Hf2TaC3 (P-3m1), (10-10) surface, 8.3 Å film | PBEsol | average nearest-neighbour interatomic distance 2.143 angstrom | film thickness measured between the outermost atomic centers 7.079 angstrom | smallest interatomic separation 2.053 angstrom
LiAg₃ (P6₃/mmc), at a (0001) biaxial strain of +3% | PBEsol | a 5.802 angstrom | c lattice constant 4.539 angstrom
Zr₃CN₂ (Immm) | LDA | mean density of states in a window of roughly ±0.2 eV centred on EF 0.280 states/eV per atom
AlBN2 (P3m1), (11-20) surface, 7.1 Å film | HSEsol | calculated energy gap 3.70 eV
B2 LuAu (110), 9.8 Å thin film | PBEsol (remark: doubtful) | mean density of states in a window of roughly ±0.2 eV centred on EF 0.669 states/eV per atom
ScZnAlO₄ (R3m), copper on the zinc site, 1 in every 4 substituted | PBE | total spin moment per cell 1 μB | maximum atom-resolved spin moment 0.621 μB
beta-magnesium orthosilicate, aluminum on the magnesium site (site 1 of 3), 1 in every 8 substituted | PBE+U+D3(BJ) | total spin moment per cell 1 μB | maximum atom-resolved spin moment 0.262 μB
LiAg₂Ge (110) (Fm-3m), 4.5 Å thin film | PBEsol (remark: doubtful: it includes the strain energy of another functional's geometry) | E_surf 0.75 J/m2
MgZnO2 (Pmc21), Ag substituting for Zn, 1 in 8 | PBEsol | total spin moment per cell 1 μB | maximum atom-resolved spin moment 0.301 μB
zinc-blende indium nitride (110), 5.4 Å thin film | LDA | conduction band minimum below the vacuum level 4.92 eV [measured: InN (P63mc): electron affinity 5.8 eV (approximate value)]
SrHfRu₂Si₂ (P4mm), neutral silicon-on-ruthenium antisite defect, relative to the pure elements, supercell of 24 atoms | revPBE (remark: doubtful: it includes the strain energy of another functional's geometry) | energy of formation 1.27 eV
C49 titanium disilicide (001), 8.9 Å thin film | PBEsol | WF 4.57 eV [measured: TiSi2 (Fddd): work function 3.95 eV]
fcc lanthanum (311), 10.8 Å thin film | RPBE | WF 2.78 eV [measured: La (P63/mmc): work function 3.5 eV (photoelectric measurement)]
ordered GaP₀.₅As₀.₅ (11-20) (P3m1), 3.9 Å thin film | PBEsol | E_surf 0.58 J/m2
PtPd₅Si₃ (010) (Amm2), 5.6 Å thin film | PBE | average nearest-neighbour interatomic distance 2.395 angstrom | film thickness measured between the outermost atomic centers 4.184 angstrom | smallest interatomic separation 2.372 angstrom
ordered ZnS₀.₆Se₀.₄ (11-20) (R3m), 7.7 Å thin film | PBEsol | VBM depth below vacuum 6.00 eV
Al₆PN₂As₃ (P31m), neutral nitrogen-site vacancy, supercell of 36 atoms | PBE | calculated energy of the lowest unoccupied state relative to the highest occupied state 0.000 eV
K₂RbBi (Fm-3m) | LDA (remark: doubtful: the cell and its end members may not have kept one structure) | energy of mixing ΔE_mix (reference states: Rb₃Bi and K₃Bi, both in space group Fm-3m) -20.61 meV atom⁻¹
In2ScAlN4 (Cm), (010) surface, 5.2 Å film | PBE | conduction band minimum below the vacuum level 3.92 eV
polar orthorhombic hafnium oxide (Pca2₁) | revPBE (remark: doubtful: it includes the strain energy of another functional's geometry) | ΔEf -3.26 eV atom⁻¹ [measured: HfO2 (phase not stated): formation enthalpy -271.1 kcal/mol (298 K)]
ZnPS₃ (C2/m), ultrathin sheet, 1-layer slab | HSE06@PBE | VBM depth below vacuum 6.72 eV
KBe₂BO₃F₂ (R32), arsenic on the oxygen site, 1 in every 12 substituted | TPSS | total spin moment per cell 1 μB | maximum atom-resolved spin moment 0.379 μB
zirconium nitride iodide (ZrNI) (R-3m), neutral zirconium-site vacancy, relative to the pure elements, supercell of 24 atoms | PBE+D3(BJ) | energy of formation 9.62 eV
hafnon (hafnium silicate), (110) facet, 4.7 Å thin film | PBEsol | calculated energy gap 4.02 eV [measured: bulk HfSiO4 (amorphous): band gap 6.0 eV]